DFT results

| compound | symmetry | system | theory | remark | result | measured |
|---|---|---|---|---|---|---|
| Ca₃AsSb | Pmm2 | - | GGA-PBE | - | bulk modulus 28 GPa | - |
| caesium | P6₃/mmc | - | MS2 | doubtful | ΔE vs. BCC -4.42 meV atom⁻¹ | - |
| FeGa₂Te₄ | P4̄2m | - | MACE-MPA-0 (machine-learned potential) | - | elastic stiffness c44 24.97 GPa; Hill-averaged Poisson ratio 0.277; longitudinal sound velocity v_l (polycrystalline) 3.283 km/s; transverse elastic wave velocity in the polycrystal 1.824 km/s; Debye temperature from elastic constants 192.1 K | - |
| V₃PdHg₈ | P4/mmm | - | MACE-MPA-0 (machine-learned potential) | - | formation enthalpy 0.28 eV/atom | - |
| HfTiVN₃ | P3̄m1 | P3̄m1 configuration, 33% heteroatomic pairs | r²SCAN | - | cell volume per atom 10.0 Å³ per atom | - |
| TiTaC₂ | R3̄m | under uniaxial strain of -1% in the [0001] direction | PET-OMat-S (machine-learned potential) | - | elastic strain energy 1.374 meV atom⁻¹; uniaxial stress (tension positive) -4.017 GPa | - |
| Hg7ZnSe3Te5 | R3m | - | GGA-PBEsol | - | lattice constant a 4.473 Å; c lattice constant 87.64 Å; volumetric mass density 7.691 g/cm^3; average distance from each atom to its closest neighbor 2.703 Å; minimum distance from Zn to its nearest neighbors 2.635 Å; longest Zn–neighbour distance in the first coordination sphere 2.692 Å | - |
| Fe₅Ni₃ | C222 | -1% isotropic strain within the (001) plane | GGA-PBEsol | - | lattice constant a 4.879 Å; unit-cell parameter b 7.104 Å; c lattice constant 4.980 Å; volumetric mass density 8.761 g/cm^3; average distance from each atom to its closest neighbor 2.440 Å; minimum distance from Ni to its nearest neighbors 2.440 Å | - |
| HfZrTaS6 | - | sheet, +1.5% biaxial strain in its plane | GGA-PBEsol | - | workfunction 5.33 eV | - |
| InHgO | Cmme | external pressure of 9 GPa | SCAN | - | cell volume per atom 17.8 Å³ per atom | - |
| Sc₂YN₃ | I4/mmm | - | GGA-PBEsol | - | cell volume per atom 12.3 Å³ per atom | - |
| Y₂InGaO₆ | P6̄m2 | - | r²SCAN | - | effective mass of electrons 0.40 m₀ | - |
| Mo₂SSe₃ | P3m1 | under +4.5% shear between [11̄00] and [112̄0] | DFT-LDA | doubtful | effective mass of electrons 0.55 m₀ | - |
| Al₂SbPO₈ | P222 | - | PBE+D3(BJ) | doubtful | direction-averaged hole mass m_h (harmonic mean) 3.663 m₀ | - |
| elemental iron | Fm3̄m | - | MEAM (force field) | - | G_H 42.90 GPa; Young's modulus (Voigt–Reuss–Hill average) 118.8 GPa; elastic stiffness c11 193.4 GPa; elastic stiffness c12 162.0 GPa; elastic stiffness c44 81.81 GPa; Hill-averaged Poisson ratio 0.385 | Fe (Im-3m): shear modulus 80 GPa (99.9+% purity), Young's modulus 197 GPa (298 K), Poisson's ratio 0.293 (293 K, soft) |
| CaRuO3 | Pnma | - | GGA-PBEsol | - | cell volume per atom 11.1 Å³ per atom | volume 11.29 Å³/atom (diffraction) |
| SbNbS₄ | Cm | - | r2SCAN+D3(BJ) | - | cell volume per atom 21.9 Å³ per atom | - |
| Co₃Ni₂Si₁₀ | Immm | -1.5% isotropic strain within the (001) plane | GGA-PBEsol | - | DOS within ~0.4 eV of E_F 0.206 states/eV per atom; average in-plane stress (tensile positive) -5.666 GPa | - |
| VReS₂Te₂ | P6̄m2 | +1% isotropic strain within the (0001) plane | PBE+D3(BJ) | - | (0001) out-of-plane strain -0.481 % | - |
| KCaZrTaO6 | F-43m | - | GGA-PBEsol | - | cell volume per atom 13.3 Å³ per atom | - |
| 1T-titanium(IV) selenide | - | -3.6% isotropic strain within the (0001) plane | PBE+D3(BJ) | - | DOS within ~0.2 eV of E_F 0.344 states/eV per atom; mean carrier speed at the Fermi energy 4.892 10⁵ m/s; elastic strain energy 23.85 meV atom⁻¹; average in-plane stress (tensile positive) -5.249 GPa | - |
| BaFe₂HfO₆ | P4/mmm | - | PET-OMat-S (machine-learned potential) | without LO-TO splitting | maximum zone-center phonon frequency (no LO-TO splitting) 796 cm^-1 | - |
| V₂MoRu | Fm3̄m | external pressure of 4.5 GPa | SCAN | - | DOS within ~0.2 eV of E_F 0.392 states/eV per atom | - |
| NiClI | - | sheet | GGA-PBEsol | - | net magnetic moment μ 0.64 μB per atom | - |
| W2Ni | I4/mmm | - | GGA-PBEsol | - | lowest ω_opt(Γ) (< 0 if imaginary) 116.5 cm^-1 | - |
| SiGeC₂ | P6̄m2 | -0.75% isotropic strain within the (101̄0) plane | GFN1-xTB (tight binding) | - | elastic strain energy 1.029 meV atom⁻¹; average in-plane stress (tensile positive) -1.207 GPa | - |
| PdAu₃ | C2/m | +0.8% isotropic strain within the (100) plane | GGA-PBE | - | longest Pd–neighbour distance in the first coordination sphere 2.989 Å; (100) out-of-plane strain -0.942 % | - |
| Fe₂CoPd | P4/mmm | under uniaxial strain of -1.2% in the [001] direction | SevenNet-l3i5 (machine-learned potential) | doubtful: it relaxed to a cell whose proportions differ from the given one's by over 8% | elastic strain energy 0.500 meV atom⁻¹; uniaxial stress (tension positive) -0.989 GPa | - |
| fcc lanthanum(III) hydride | - | - | MACE-MPA-0 (machine-learned potential) | - | lowest ω_opt(Γ) (< 0 if imaginary) 386.4 cm^-1 | - |
| NiFeOS | R3m | - | DFT-LDA | doubtful | DOS within ~0.2 eV of E_F 0.600 states/eV per atom; mean carrier speed at the Fermi energy 1.764 10⁵ m/s; electron spin polarization in an energy window around E_F -36.30 %; maximum site-projected spin moment 3.064 Bohr magnetons | - |
| Pd₂TeSeS₂ | - | atomically thin sheet, both in-plane lattice constants changed by -1% | r²SCAN | doubtful: it includes the strain energy of another functional's geometry | elastic strain energy -0.674 meV atom⁻¹ | - |
| TiSi₃C₄ | P3m1 | - | DFT-LDA | doubtful | average electronic part of the relative permittivity 10.72; orientationally averaged refractive index in the long-wavelength limit 3.274 | - |